Simulation summary

Task: estimate the GGA-PBE result for trigonal BaMg2P2 (P-3m1, No. 164).
Answer: me* 0.39 m₀

Task: estimate the PET-OMat-S (machine-learned potential) result for Pt2CuAl (P3m1).
Answer: B0 173 GPa

Q: What does LDA give for hexagonal close-packed elemental tin?
A: The cell volume per atom is 26.2 Å3/atom.
When Sn (I41/amd) is measured, the volume is 27.06 Å³/atom (298 K, diffraction).

Q: What does HSE06@PBE give for antifluorite dipotassium telluride?
A: The computed bandgap is 2.96 eV.

Task: estimate the GGA-PBEsol result for gamma-VH2 (Fm-3m) (-1.5% biaxial strain in the (001) plane).
Answer: cell volume per atom 5.9 Å3/atom
When unstrained VH2 (Fm-3m) is measured, the volume is 6.49 Å³/atom (diffraction).

Q: What does GGA-PBEsol give for rhombohedral AsCa2I (R-3m, No. 166) (remark: without LO-TO splitting)?
A: The highest-frequency Γ mode without LO–TO splitting is 230 cm⁻¹.

Task: estimate the r2SCANh result for tetragonal ordered AlAs0.5P0.5 (P-4m2, No. 115) (4 + 4 superlattice).
Answer: computed bandgap 2.15 eV

Task: estimate the GGA-PBEsol result for cubic Rb2AgBiCl6 (rubidium silver bismuth chloride) (Fm-3m, No. 225).
Answer: direction-averaged hole mass mh (harmonic mean) 0.381 m₀